Computed values

| Formula | Space group | System | Functional | Volume [Å^3/atom] | measured |
|---|---|---|---|---|---|
| tetragonal Mn$_2$AlGe | I4mm, No. 107 | +1% uniaxial strain along [110] | DFT (PBEsol) | 13.2 | - |
| cubic NaKInGaF$_6$ | F$\bar{4}$3m, No. 216 | - | PET-MAD-S 1.6 (machine-learned potential) | 14.4 | - |
| Ga3B4P7 | I-4m2 | at 6 GPa | DFT (LDA) | 14.0 | - |
| trigonal TiSi$_3$C$_4$ | P3m1, No. 156 | +1.6% uniaxial strain along [1-100] | GAM | 11.1 | - |
| HfTiN2 | I41/amd | - | SevenNet-0 (machine-learned potential) | 10.8 | - |
| orthorhombic Pd$_4$Pt$_2$Ge$_3$ | Amm2, No. 38 | - | DFT (r2SCAN) | 15.2 | - |
| orthorhombic ZrMo$_2$C | Cmmm, No. 65 | - | SG4 | 14.6 | - |
| monoclinic Ca$_4$TaNbN$_6$ | C2, No. 5 | - | PET-OMat-S (machine-learned potential) | 15.6 | - |
| Pb2ZrTiO6 | Cm | - | MACE-MPA-0 (machine-learned potential) | 14.4 | - |
| tetragonal Li$_2$Cu | I4/mmm, No. 139 | - | SevenNet-l3i5 (machine-learned potential) | 16.0 | - |
| bismuthinite (Bi2S3) | Pnma | +1.5% biaxial strain in the (100) plane | r²SCAN+D3(BJ) | 25.4 | unstrained Bi2S3 (Pnma): volume = 25.36 Å³/atom (diffraction) |
| ScBiO3 | Cc | -1.5% biaxial strain in the (001) plane | DFT (PBEsol) | 13.2 | unstrained ScBiO3 (C2): volume = 13.73 Å³/atom (diffraction) |
| rhombohedral BaSiF$_6$ (barium hexafluorosilicate) | R$\bar{3}$m, No. 166 | - | DFT (r2SCAN) | 13.1 | volume = 13.08 Å³/atom (diffraction) |
| Nb2Zn | P4/nmm | - | HSEsol | 16.6 | - |
| orthorhombic LiNaNb$_2$O$_6$ | Pmm2, No. 25 | - | MACE-MPA-0 (machine-learned potential) | 13.4 | - |
| trigonal RuIr$_2$Si$_2$ | P$\bar{3}$m1, No. 164 | - | OFR2 | 14.0 | - |
| orthorhombic CsKLi$_4$AsP | Pmm2, No. 25 | - | PBEsol+D3(BJ) | 22.3 | - |
| MnPt | P4/mmm | - | DFT (PBEsol) | 13.9 | volume = 14.66 Å³/atom (diffraction) |
| hexagonal HfRuC | P$\bar{6}$2m, No. 189 | - | DFT (r2SCAN) | 12.4 | - |
| hexagonal CoAl$_3$ | P6$_3$/mmc, No. 194 | - | hybrid DFT (HSE06) | 13.6 | - |
| cubic InYScAl | F$\bar{4}$3m, No. 216 | - | rSCAN | 22.9 | - |
| BeAg2I4 | I-42m | - | PET-MAD-S 1.6 (machine-learned potential) | 35.3 | - |
| tetragonal Ag$_2$ZnPbTe$_4$ | I$\bar{4}$2m, No. 121 | at 1 GPa | DFT (PBEsol) | 31.3 | - |
| tetragonal TiCoAuGa | I$\bar{4}$m2, No. 119 | at 4 GPa | DFT (r2SCAN) | 14.2 | - |